Simulation summary

Crystal	Symmetry	System	Theory	Remark	Result	observed
Sn2PtS3Se3	P3m1	-	SevenNet-l3i5+D3(BJ) (machine-learned potential)	without LO-TO splitting	top zone-centre optical mode 300 cm⁻¹	-
Cd3BeS2Te2	R3m	-	r2SCAN	-	electron band mass 0.14 m_0	-
K2CuIrH6	P-3m1	-0.5% biaxial strain in the (0001) plane	PBEsol+SOC	-	lowest optical phonon frequency at Γ (imaginary shown as negative) -38.58 cm⁻¹	-
monoclinic cobalt diarsenide	-	+1% uniaxial strain along [010]	PET-OMat-S (machine-learned potential)	-	lattice thermal conductivity at room temperature, averaged over x, y and z 17.54 W/(m·K); mean κ_lat of the monoisotopic crystal at room temperature 17.54 W/(m·K)	unstrained CoAs2 (P21/c): thermal conductivity 11.7 W/(m K) (polycrystal, 300 K, total thermal conductivity)
Ba2CuNiGe6	Amm2	-	MACE-MPA-0 (machine-learned potential)	-	K_0 59 GPa	-
FeAuBi3	P21/m	-	HSE06	doubtful	mean density of states in a window of roughly ±0.2 eV centred on E_F 0.329 states/eV per atom	-
Ba2ZnH6	P-3m1	-	r2SCAN+D4	-	lowest optical phonon frequency at Γ (imaginary shown as negative) 99.52 cm⁻¹; relative permittivity ε_r (electronic contribution, averaged over directions) 5.304; polarization-averaged long-wavelength refractive index 2.303; extraordinary minus ordinary refractive index -0.076	-
SrPd3Au2	P6/mmm	-	MS-B86bl	-	cell volume per atom 19.5 Å3/atom	-